Calculated properties

| compound | space group | case | measured | functional | remark | result |
|---|---|---|---|---|---|---|
| Cd4Hg2S4TeSe | P1 | - | - | Stillinger-Weber (force field) | - | volume 26.7 Å³ per atom |
| monoclinic CsGaSe2 | C2/c, monoclinic | - | - | DFT-PBEsol | - | elastic Debye temperature θ_D 127.5 K |
| rhombohedral IrNiSi4 | R-3m, rhombohedral | - | - | PET-OMAD-S (machine-learned potential) | - | C44 46.46 GPa; ν_H 0.380; isotropic aggregate V_P 5.606 km s⁻¹; S-wave velocity of the polycrystalline material 2.467 km s⁻¹; elastic Debye temperature θ_D 342.5 K |
| roquesite (CuInS2) | - | under biaxial strain of +3% in the (001) plane | unstrained CuInS2 (I-42d): highest zone-centre phonon 328 cm⁻¹ (infrared spectroscopy) | DFT (r2SCAN) | without LO-TO splitting | ω_max(Γ) 306 cm⁻¹ |
| SrAuBi | F-43m | - | - | hybrid DFT (HSE06) | - | calculated electronic band gap 0.00 eV |
| tetragonal Mg2YSi2 | P4/mmm, tetragonal | under biaxial strain of -1.6% in the (001) plane | - | hybrid DFT (HSE06) | - | lowest ω_opt(Γ) (< 0 if imaginary) 157.5 cm⁻¹ |
| Cu2ZrCl6 | R-3 | - | - | DFT (LDA) | - | volume 20.5 Å³ per atom |
| monoclinic ZnSc2SeS3 | Cm, monoclinic | - | - | DFT-PBEsol | - | lowest ω_opt(Γ) (< 0 if imaginary) 72.43 cm⁻¹; mean electronic dielectric constant ε_∞ 5.861; directionally averaged long-wavelength refractive index 2.421 |
| rhombohedral InYTe2 | R3m, rhombohedral | - | - | DFT-PBEsol | - | Hill shear modulus 18.77 GPa; E_Hill 47.18 GPa; C11 49.90 GPa; C12 17.57 GPa; C13 23.06 GPa; C33 68.99 GPa |
| Pb2Cd2S3Te | Pm | - | - | hybrid DFT (HSE06) | - | electron band mass 0.31 mₑ |
| monoclinic Al2S2IBr | Cm, monoclinic | - | - | DSH | - | calculated electronic band gap 4.04 eV |
| rhombohedral Be3Zn2SeTe4 | R3m, rhombohedral | -2.25% uniaxial deformation along [11-20], cell otherwise fixed | - | DFT-PBEsol | doubtful | mean electronic dielectric constant ε_∞ 7.863; directionally averaged long-wavelength refractive index 2.804 |
| In3AlAs2Sb2 | P3m1 | +2% uniaxial strain along [0001] | - | DFT (r2SCAN) | - | lowest ω_opt(Γ) (< 0 if imaginary) 30.34 cm⁻¹ |
| orthorhombic PbSiGe2 | Pmm2, orthorhombic | - | - | hybrid DFT (HSE06) | - | E_form 0.24 eV/atom |
| rhombohedral TlPF6 | R-3, rhombohedral | - | - | MS-B86bl | - | calculated lowest direct band-gap energy E_dir 6.792 eV |
| orthorhombic Zn3S2Se | Immm, orthorhombic | - | - | hybrid DFT (HSE06) | - | lowest ω_opt(Γ) (< 0 if imaginary) -65.75 cm⁻¹ |
| tetragonal Hf2Zn | I4/mmm, tetragonal | - | - | DFT (r2SCAN) | - | electronic DOS in a window of about ±0.2 eV centered on the Fermi energy 0.653 states/eV per atom; mean Fermi velocity ⟨v_F⟩ 4.215 10⁵ m/s; isotropically averaged Drude plasma energy 4.316 eV; intraband plasma frequency ω_p (E ∥ ab) 4.738 eV; intraband plasma frequency ω_p (E ∥ c) 3.314 eV; mean ρ_0 × λ over crystal directions 12.76 10⁻¹⁶ Ω m² |
| Ca3Al2GaSi2TaO14 | C2 | - | - | DFT-PBEsol | - | E_form -2.97 eV/atom |
| VO | P-62m | - | - | r2SCAN+SOC | - | magnetic moment 0.51 μB per atom |
| alpha-Bi2SeO5 | - | (100) in-plane biaxial strain of +1.6%, no out-of-plane cell relaxation | - | RS-DDH | - | calculated lowest direct band-gap energy E_dir 4.707 eV |
| tetragonal Pt2CoAl3 | P4/mmm, tetragonal | - | - | PBEsol+DMFT | - | long-time d-shell moment in the paramagnet (maximum over sites) 0.245 μ_B; maximum equal-time d-shell moment 1.325 μ_B; quasiparticle mass enhancement 1.238 |
| rhombohedral B4P2AsSb | R3m, rhombohedral | - | - | DFT-PBEsol | - | a 3.372 Å; c-axis length 33.14 Å; ρ 4.607 g/cc; mean distance to the closest neighbouring atom 2.009 Å; smallest first-neighbour distance of antimony 2.144 Å; longest Sb bond length in the first coordination shell 2.263 Å |
| tetragonal InAl2PAs2 | I-4m2, tetragonal | -3% uniaxial deformation along [110], cell otherwise fixed | - | hybrid DFT (HSE06) | - | calculated lowest direct band-gap energy E_dir 2.064 eV |
| rhombohedral La2CoSn | R3m, rhombohedral | - | - | LDA (VWN) | - | electronic DOS in a window of about ±0.2 eV centered on the Fermi energy 0.965 states/eV per atom; mean Fermi velocity ⟨v_F⟩ 2.238 10⁵ m/s |